DFT results

Crystal & Space group & measured & Functional & Calculated E_gap [eV] \\
\hline
Na5NiO2S & P4/mmm & - & HSE06 hybrid DFT & 2.80 \\
Al2SiO & I-42d & - & HSE06 hybrid DFT & 0.00 \\
Ca2Pd3Au9 & C222 & - & r2SCAN meta-GGA & 0.00 \\
ferroelectric CDA & - & - & GW (G0W0@r²SCAN) & 7.65 \\
MgSc2HfO6 & R3 & - & HSE06 hybrid DFT & 6.38 \\
YAu2O4 & C2/c & - & HSE06 hybrid DFT & 1.87 \\
PaBr2Cl & Imm2 & - & HSE06 hybrid DFT & 1.23 \\
MgIn2Br3Cl & Immm & - & HSE06 hybrid DFT & 3.28 \\
CaLa2Al2 & Cmmm & - & r2SCAN meta-GGA & 0.00 \\
LaVSn3 & P63/mmc & - & r2SCAN meta-GGA & 0.00 \\
Fe3Ga2 & R-3m & - & HSE06 hybrid DFT & 0.00 \\
Al2Ti7O15 & P-1 & - & HSE06 hybrid DFT & 0.00 \\
AcPdRuO6 & P-31c & - & HSE06 hybrid DFT & 2.51 \\
AgPd2AuF8 & P-1 & - & HSE06 hybrid DFT & 1.08 \\
yttrium sesquichloride & C2/m & optical gap = 1.14 eV (at room temperature, from optical reflectance, on a pressed powder) & HSE06 hybrid DFT & 1.22 \\
TlIr(PO4)2 & C2/m & - & HSE06 hybrid DFT & 1.23 \\
tellurium & R-3m & Te (trigonal): band gap = 0.32 eV (low (cryogenic) temperature) & HSE06 hybrid DFT & 0.00 \\
Au2TiAl & P4/mmm & - & r2SCAN meta-GGA & 0.00 \\
Mg3Ru5P4 & Pm & - & HSE06 hybrid DFT & 0.00 \\
ferrous carbonate & C2/c & - & GW (G0W0@HSE06) & 5.21 \\
ordered LaGa0.5Al0.5 & Amm2 & - & r2SCAN meta-GGA & 0.00 \\
NaTl3Ce2S6 & C2/m & - & HSE06 hybrid DFT & 1.51 \\
Ba3Pt2O7 & Cc & - & HSE06 hybrid DFT & 0.66 \\
K2Ca2BiSb & P4mm & - & HSE06 hybrid DFT & 1.84 \\